Computed values

Crystal  Space group  Case  Functional  Remark  Result  expt.
ordered Mg₀.₅Zn₀.₅O  R-3m  -  HSE06  -  computed E_gap 4.44 eV  Mg0.5Zn0.5O (alloy, P63mc): band gap = 4.5 eV (film)
Ba₂Ag₅BiSe₅S  Cm  -  rev-vdW-DF2  doubtful: it includes the strain energy of another functional's geometry  E_form -0.73 eV per atom  -
Ti2MoCr  Fm-3m  -  r2SCAN  not the ground state; doubtful: two programs disagree under PBEsol  net magnetic moment μ 0.84 μB/atom  -
Ta2NbCN2  Imm2  -  N12  -  E_form -0.84 eV per atom  -
BaAg₂AlSn  Imm2  -  r²SCAN-L  doubtful: it includes the strain energy of another functional's geometry  E_form -0.32 eV per atom  -
SbP₃S₂Se₄  Cm  -  rVV10  doubtful: the gap is so narrow that the bands may be inverted  m_h* (harmonic average over directions) 0.486 mₑ  -
InGa₂Te₂Se  Cm  -3% biaxial strain in the (001) plane  HSE06+D3(BJ)  -  computed minimum direct band gap 1.938 eV  -
Ag₂GaBSe₂S₂  C2  -  LDA  -  conduction-band effective mass 0.14 mₑ  -
ZnAu₂Al  P6₃/mmc  -  HSE06  -  E_form -0.28 eV per atom  -
Pd  R-3m  -  r2SCAN  -  volume 15.0 Å³/atom  Pd (Fm-3m): volume = 14.71 Å³/atom (diffraction)
La₂Y₂PSbBi₂  P2/m  +2.4% biaxial strain in the (100) plane  HSE06  -  volume 32.0 Å³/atom  -
AgZnGaSe₃  Cm  -  MACE-MPA-0 (machine-learned potential)  without LO-TO splitting  highest optical phonon frequency at Γ 240 cm^-1  -
BaCu₂TiS₃Se  P1  -  r2SCAN  -  computed E_gap 1.07 eV  -
BaBiSbO₆  P312  -  MACE-MPA-0 (machine-learned potential)  -  elastic constant C44 25.19 GPa; Voigt-Reuss-Hill Poisson ratio ν_VRH 0.308; longitudinal wave velocity of the polycrystalline aggregate 4.337 km/s; S-wave velocity of the polycrystalline material 2.283 km/s; Debye temperature Θ_D from the average sound velocity 293.0 K  -
Ba₃SrCa₂S₆  Cm  -  HSE06  -  volume 28.6 Å³/atom  -
Ag2Ga2S3Te  C2  +3% biaxial strain in the (001) plane, other dimensions held  r2SCAN  -  E_strained − E_unstrained 15.65 meV per atom; average in-plane stress (tensile positive) 3.348 GPa  -
MgZn₂O₃  I-4m2  +2% biaxial strain in the (001) plane  PBEsol on HSE06 bands + spin-orbit coupling  -  mean mobility of electrons over crystal directions at 300 K 246.5 cm2/V·s; electron mobility (strain-plane average, 300 K) 249.9 cm2/V·s; electron mobility μ_⊥ (perpendicular to the strained plane, T = 300 K) 239.8 cm2/V·s  -
Li₂BaAsP  I4mm  -  PET-OMat-S (machine-learned potential)  without LO-TO splitting  highest optical phonon frequency at Γ 355 cm^-1  -
Ga₄SnSb₂Te  I-42m  -  r2SCAN  -  cell length a 6.162 Å; lattice constant c 12.39 Å; theoretical density 5.429 g/cm³; mean nearest-neighbor separation 2.645 Å; average nearest-neighbor distance around Ga (CN = 4) 2.674 Å  -
Ca₂ZrMnO₆  Fm-3m  on the lattice of Sr2ZrMnO6  HSE06  without LO-TO splitting  highest optical phonon frequency at Γ 848 cm^-1  -
Cd₇S₆Se  R3m  -  r2SCAN  -  conduction-band effective mass 0.14 mₑ  -
ZrAlGa₂  P4/mmm  -  PBEsol  -  Debye temperature Θ_D from the average sound velocity 347.5 K  -
HgZn₃S₂Se₂  Pm  +1% uniaxial strain along [100]  Stillinger-Weber (force field)  -  E_strained − E_unstrained 0.668 meV per atom; σ (uniaxial, tension positive) 0.963 GPa  -
MoNi  P4/nmm  on the lattice of TaNi  HSE06  -  N(E) within ~0.2 eV of E_F 1.008 states/eV per atom; ⟨v_F⟩ 2.549 10⁵ m/s  -